First-principles data

Task: estimate the HSE06@PBE result for PbCsI3 in #221.
Answer: computed E_gap 1.57 eV

Q: What does r²SCAN+D3(BJ) give for WTiO5 in #31 (+1.6% biaxial strain in the (001) plane, other dimensions held)?
A: The computed E_gap is 1.74 eV.

Q: What does DFT (r2SCAN) give for Li2NaRbCl6 in #25 (at 4.5 GPa)?
A: The computed E_gap is 0.00 eV.

Q: What does DFT (PBEsol) give for Ir5Ru3 in #38 (-1.2% biaxial strain in the (001) plane)?
A: The computed E_gap is 0.00 eV.

Experimentally, unstrained CaF2 (Fm-3m) has a band gap of 12.5 eV.
Task: estimate the HSE06@PBE result for cubic CaF2 (-1% biaxial strain in the (001) plane).
Answer: computed E_gap 9.53 eV

Task: estimate the DFT (PBEsol) result for K2HgTiTe4 in I-42m (-1.5% biaxial strain in the (001) plane).
Answer: computed E_gap 1.02 eV

Experimentally, MgZn3O4 (alloy, P63mc) has a band gap of 3.83 eV (film, optical absorption).
Task: estimate the DFT (PBEsol) result for MgZn3O4 in Cc.
Answer: computed E_gap 1.26 eV

Task: estimate the HSE06@PBE result for Al2Ga2SbAs3 in #8 (+2.25% biaxial strain in the (010) plane, other dimensions held).
Answer: computed E_gap 0.75 eV

Q: What does revPBE give for Nb3TaN4 in #187 (+1.5% biaxial strain in the (0001) plane)?
A: The computed E_gap is 0.00 eV.

As measured, Cd0.6Zn0.4O (alloy, Fm-3m) has an optical gap of 3.0 eV (film, Transmission and reflection).
Task: estimate the PW91 result for Zn2Cd3O5 in #166 (-1% uniaxial strain along [0001]).
Answer: computed E_gap 0.00 eV

Q: What does DFT (PBE) give for AgMgP in #62 (+3% biaxial strain in the (001) plane)?
A: The computed E_gap is 0.00 eV.

In the lab, ZrSSe (P-3m1) shows a band gap of 1.46 eV (single crystal, n-type, approximate).
Q: What does HSE06@PBE give for ZrSSe in #10?
A: The computed E_gap is 1.05 eV.